{"compound": "F3 P3 Pt1 Ta2", "space_group": "Cm, no. 8", "method": "r²SCAN+rVV10", "computed band gap [eV]": 0.56}
{"compound": "quartz-type BPO4", "experimental value": "volume = 9.48 Å³/atom (diffraction)", "method": "DFT (r2SCAN)", "volume [Å³/atom]": 9.6}
{"compound": "Ge4 S2 Se3 Sn1", "space_group": "R3m, no. 160", "system": "+1% (10-10) biaxial strain", "method": "DFT (LDA)", "energy relative to the unstrained cell [meV/atom]": 1.064, "mean in-plane stress, positive in tension [GPa]": 0.887}
{"compound": "Se2 Sn1", "space_group": "Fd-3m, no. 227", "experimental value": "Se2 Sn1 (trigonal, P-3m1): density = 6.01 g/cm³", "method": "DFT (LDA)", "density [g/cm³]": 6.007, "mean distance to the nearest neighbour [Å]": 2.694, "lattice constant a [Å]": 10.70, "mean distance from the Se site to its 3 nearest neighbours [Å]": 2.694}
{"compound": "Ge1 Hf2 Sn1", "space_group": "P3m1, no. 156", "system": "keeping the Pb2GeSn lattice", "method": "DFT (PBE)", "mean distance to the nearest neighbour [Å]": 2.856, "mean distance from the Hf site to its first shell of neighbours [Å]": 3.084}
{"compound": "Cd3CSe", "space_group": "Pmmm", "method": "DFT (PBE)", "volume [Å³/atom]": 22.0}
{"compound": "B3 La1 O6", "space_group": "C2, no. 5", "method": "DFT (PBE)", "formation energy [eV/atom]": -2.73}
{"compound": "Rh", "system": "2.5 GPa", "experimental value": "Rh (Fm-3m) at ambient pressure: volume = 13.75 Å³/atom (diffraction)", "method": "DFT (PBEsol)", "volume [Å³/atom]": 13.4}
{"compound": "Pt1 S2 Se2 Zr1", "system": "two-dimensional (2D) nanosheet, +4.5% uniaxial strain along the shortest lattice vector, other dimensions fixed", "method": "DFT (PBEsol)", "mean electron effective mass [m_e]": 0.43}
{"compound": "Cd5 S5 Se1 Zn1", "space_group": "P2, no. 3", "system": "ε_[001] = -1.5%, uniaxial", "method": "DFT (LDA)", "computed smallest direct gap [eV]": 0.839}
{"compound": "Al2 Lu1 O6 Sc1", "space_group": "I-42m, no. 121", "method": "DFT (r2SCAN)", "volume [Å³/atom]": 9.6}
{"compound": "Na5NiF8", "space_group": "C2/m", "method": "PBE+U", "formation energy [eV/atom]": -2.68}